{"formula": "YIn2Sn", "sg": "P4/mmm, tetragonal", "xc": "r²SCAN", "volume [Å^3/atom]": 25.1}
{"formula": "GeSb4Se8", "sg": "F-43m, cubic", "xc": "r2SCAN+rVV10", "volume [Å^3/atom]": 29.3}
{"formula": "Mg2Ge3O8", "sg": "P4_332, cubic", "xc": "HSEsol", "volume [Å^3/atom]": 10.6}
{"formula": "LiZn2Ga", "sg": "Fm-3m, cubic", "xc": "r²SCAN", "volume [Å^3/atom]": 14.5}
{"formula": "antiperovskite Mn3NiN", "sg": "Pm-3m, cubic", "experiment": "volume 11.74 Å³/atom (diffraction)", "xc": "r²SCAN", "volume [Å^3/atom]": 11.7}
{"formula": "TiSi26C27", "sg": "F-43m, cubic", "xc": "r2SCANh", "volume [Å^3/atom]": 10.4}
{"formula": "Ba2BiIrO6", "sg": "R-3, rhombohedral", "xc": "r²SCAN", "volume [Å^3/atom]": 15.3}
{"formula": "Mg3Ag6Ga", "sg": "P21/m", "xc": "r²SCAN", "volume [Å^3/atom]": 17.5}
{"formula": "Cu8Cd4Sn3RuTe8Se8", "sg": "Imm2, orthorhombic", "xc": "r2SCAN+rVV10", "volume [Å^3/atom]": 26.2}
{"formula": "MnAs2O6", "sg": "P-31m, trigonal", "xc": "r2SCAN+U", "volume [Å^3/atom]": 10.5}
{"formula": "LiHgAsO4", "sg": "Cmcm, orthorhombic", "xc": "r²SCAN", "volume [Å^3/atom]": 12.5}
{"formula": "Ti5Sn3", "sg": "P63/mcm", "experiment": "volume 19.13 Å³/atom (diffraction)", "xc": "DFT-LDA", "volume [Å^3/atom]": 18.0}
{"formula": "Pd3Pt4", "sg": "P6_3/m, hexagonal", "xc": "r²SCAN", "volume [Å^3/atom]": 15.2}
{"formula": "D019 PuGa3", "xc": "r²SCAN", "volume [Å^3/atom]": 19.5}
{"formula": "Sn2Sb2Te5", "sg": "P-3m1, trigonal", "xc": "DFT-LDA", "volume [Å^3/atom]": 30.5}
{"formula": "Mg32Pt16AlSn15", "sg": "Fmm2, orthorhombic", "xc": "MS2", "volume [Å^3/atom]": 19.4}